Computed values

[HSE06+D3] monoclinic Ge3As2Sb (C2/m): unit-cell edge length a = 16.31 Å, lattice constant b = 3.887 Å, cell parameter along the c axis = 9.850 Å, volumetric mass density = 5.340 g/cc, average nearest-neighbor distance = 2.480 Å, lattice angle β of the conventional cell = 102.9 deg
[SCAN+rVV10] ScPt5Sn2 (I4/mmm): mean density of states in a window of roughly ±0.2 eV centred on EF = 0.410 states/eV per atom
[PBEsol] hexagonal HfTiP (P-62m), uniaxially strained by +1% along [11-20]: mean density of states in a window of roughly ±0.2 eV centred on EF = 0.893 states/eV per atom, strain energy = 1.143 meV/atom, applied uniaxial stress (σ > 0 for tension) = 2.328 GPa
[r2SCAN] monoclinic MgGa2Te4 (C2): calculated bandgap energy = 1.83 eV
[LDA] hexagonal ZrNi2Cd3 (P6/mmm) (remark: doubtful: it includes the strain energy of another functional's geometry): heat of formation = 0.08 eV/atom
[r²SCAN+SOC] HfCrRuAl (F-43m), +2.4% biaxial strain in the (111) plane, other dimensions held: total magnetic moment per atom = 0.75 μ_B/atom
[LDA] Fe2AuPdNi4 (P4/mmm): lowest optical-branch frequency at the BZ center (negative for an imaginary mode) = 113.2 cm^-1
[LDA+SOC] V3NbCo2 (P4/mmm): mean density of states in a window of roughly ±0.2 eV centred on EF = 1.694 states/eV per atom, maximum atom-resolved spin moment = 0.409 μB, max. abs. orbital moment on a single atom = 0.014 μB
[TPSS] cubic perovskite RbCaH3, +2.4% (001) biaxial strain (remark: doubtful): hole effective mass mh* harmonically averaged over directions = 1.894 m0
[r2SCAN] Sc4Te3Se (Cmmm), +2.4% uniaxial strain along [100]: d_max from Sc to its first coordination shell = 3.137 Å, average transverse strain = -0.816 %
[r2SCAN] tetragonal ZnY2SiN4 (I-42m): hole effective mass mh* harmonically averaged over directions = 1.461 m0
[PBEsol] cubic CoSi (P213), fixed VSi cell: B0 = 25 GPa; vs experiment: unstrained CoSi (P213): bulk modulus = 207 GPa